DFT results

Compound & Symmetry & Case & Functional & Remark & Result & measured \\
\hline
MgZn4Se4Te & Imm2 & - & DFT (LDA) & doubtful: it includes the strain energy of another functional's geometry & enthalpy of formation -0.68 eV/atom & - \\
Sc3Mn2Zn & P4/mmm & - & MACE-MPA-0 (machine-learned potential) & - & polycrystalline shear modulus in the Voigt-Reuss-Hill approximation 31.58 GPa; aggregate Young's modulus Y (VRH) 80.22 GPa; stiffness matrix element C11 81.83 GPa; stiffness matrix element C12 33.28 GPa; stiffness matrix element C13 54.42 GPa; stiffness matrix element C33 84.41 GPa & - \\
V4ZnAlC2 & P-6m2 & - & DFT-r2SCAN & - & enthalpy of formation -0.53 eV/atom & - \\
hexagonal WNi$_{2}$Al & #194 & - & SevenNet-0 (machine-learned potential) & - & min. optical phonon freq. at Γ (imag. as negative) 73.70 cm⁻¹ & - \\
MgHgSn2As4 & I-4 & - & HISS+SOC & - & calculated electronic band gap 0.69 eV & - \\
rhombohedral Na$_{6}$B$_{2}$AsP$_{3}$ & #146 & - & DFT-PBEsol & - & ε$_{s}$ 11.7 & - \\
cubic Ba$_{2}$GaVO$_{6}$ & #225 & - & PET-MAD-S 1.6 (machine-learned potential) & - & polycrystalline shear modulus in the Voigt-Reuss-Hill approximation 104.5 GPa; aggregate Young's modulus Y (VRH) 260.0 GPa; stiffness matrix element C11 265.0 GPa; stiffness matrix element C12 121.8 GPa; stiffness matrix element C44 134.6 GPa; Poisson's ratio ν$_{H}$ in the Hill approximation 0.244 & - \\
monoclinic Na$_{2}$SnZrTe$_{4}$ & #10 & - & PET-OMAD-S (machine-learned potential) & - & min. optical phonon freq. at Γ (imag. as negative) 35.89 cm⁻¹ & - \\
orthorhombic W$_{3}$MoRu$_{2}$ & #65 & - & DFT (LDA) & - & volume per atom 14.8 Å³ per atom & - \\
rhombohedral Zn$_{2}$SeTe & #166 & - & DFT-r2SCAN & - & calculated electronic band gap 0.00 eV & ZnSe0.5Te0.5 (alloy, F-43m): band gap 2.12 eV \\
tetragonal LaIrP & #109 & - & DFT-r2SCAN & - & crystallographic density D$_{x}$ 9.710 g cm⁻³; mean nearest-neighbour (NN) spacing 2.631 Å; cell parameter a 4.162 Å; c-axis lattice parameter 14.29 Å; mean bond length between the Ir site and its 3 nearest neighbours 2.393 Å & a = 4.149, c = 14.278 Å (X-ray diffraction) \\
Zr2SiGeO8 & I-4m2 & +2% biaxial strain in the (110) plane & DFT-PBEsol & - & ε$_{s}$ 15.4 & - \\
InGa3N4 & R3m & - & evGW@r2SCAN & - & calculated electronic band gap 1.84 eV & In0.25Ga0.75N (alloy, wurtzite, P63mc): band gap 2.71 eV (film, spectroscopic ellipsometry) \\
monoclinic In$_{2}$AlGaS$_{4}$ & #8 & -0.5% (010) biaxial strain & r2SCAN+SOC & - & calculated smallest valence-to-conduction band gap at the same k-point 1.622 eV & - \\
trigonal HfTi$_{2}$C$_{3}$ & #156 & - & rev-vdW-DF2 & doubtful & harmonic mean of the directional hole effective masses 0.905 m_0 & - \\
hexagonal TiNbSnC & #186 & lattice fixed to that of TiNbGaC & DFT-PBEsol & - & calculated electronic band gap 0.00 eV & - \\
orthorhombic WMoSiGe$_{3}$ & #38 & - & DFT-PBEsol & - & K$_{0}$ 195 GPa & - \\
tetragonal TiNi$_{4}$ & #87 & - & rev-vdW-DF2 & - & calculated electronic band gap 0.00 eV & - \\
TaO2F & Imma & - & HISS & - & calculated electronic band gap 4.95 eV & TaO2F (Pm-3m): optical gap 4.1 eV (powder, diffuse reflectance) \\
monoclinic HfZrTiSe$_{5}$S & #8 & - & r2SCAN+D3(BJ) & - & enthalpy of formation -1.51 eV/atom & - \\
cubic Nb$_{3}$Rh & #223 & +1.5% (001) biaxial strain & DFT (LDA) & - & DOS within ~0.2 eV of E$_{F}$ 0.810 states/eV per atom; E$_{strain}$ 10.72 meV/atom; average in-plane stress (σ$_{xx}$ + σ$_{yy}$)/2 (tensile > 0) 6.724 GPa & - \\
triclinic Ti$_{2}$Sn$_{2}$Te$_{3}$SSe$_{4}$ & #1 & - & DFT-PBEsol & - & K$_{0}$ 15 GPa & - \\
cubic YScZnAg & #216 & - & DFT-r2SCAN & - & crystallographic density D$_{x}$ 5.977 g cm⁻³; mean nearest-neighbour (NN) spacing 3.026 Å; cell parameter a 6.988 Å; mean bond length between the Zn site and its 8 nearest neighbours 3.026 Å & - \\
orthorhombic LuIn$_{2}$Ga$_{2}$N$_{5}$ & #44 & - & B1WC & - & calculated electronic band gap 1.53 eV & - \\
GaAl2P3 & P3m1 & -0.8% uniaxial strain along [0001] & DFT-r2SCAN & - & cell parameter a 3.871 Å; c-axis lattice parameter 9.387 Å; crystallographic density D$_{x}$ 2.953 g cm⁻³; mean nearest-neighbour (NN) spacing 2.357 Å; minimum first-shell coordination distance d$_{min}$ of Al 2.354 Å; longest Al bond length in the first coordination shell 2.365 Å & - \\
KIBr2 & P63/mmc & - & DFT (LDA) & - & stiffness matrix element C44 -1.69 GPa & - \\
rhombohedral WSSe & #160 & +0.5% (0001) biaxial strain & PBEsol on HSE06 bands + SOC & doubtful & direction-averaged μ$_{e}$ at room temperature 461.9 cm²/(V s); mean electron mobility in the plane of strain at room temperature 453.1 cm²/(V s) & - \\
monoclinic SnZnAg₂STe₃ & Cm & - & DFT-PBEsol & - & min. optical phonon freq. at Γ (imag. as negative) 32.25 cm⁻¹ & - \\
rhombohedral TaSe$_{2}$ & #166 & +2% (0001) biaxial strain & r2SCAN+D3(BJ) & - & DOS within ~0.2 eV of E$_{F}$ 0.599 states/eV per atom; avg. Fermi velocity v$_{F}$ 4.618 10⁵ m/s; E$_{strain}$ 8.783 meV/atom; average in-plane stress (σ$_{xx}$ + σ$_{yy}$)/2 (tensile > 0) 2.982 GPa & - \\
rhombohedral RuCu$_{4}$ & #166 & - & DFT-r2SCAN & without LO-TO splitting & maximum zone-center phonon frequency (no LO-TO splitting) 254 cm⁻¹ & - \\
orthorhombic Ti$_{3}$SeS & #63 & lattice fixed to that of Zr$_{3}$SeS & DFT-PBEsol & without LO-TO splitting & maximum zone-center phonon frequency (no LO-TO splitting) 378 cm⁻¹ & - \\
monoclinic Sr$_{2}$ZrTiO$_{6}$ & #12 & - & r2SCAN+D3(BJ)-ATM & - & ε$_{s}$ 67.8 & - \\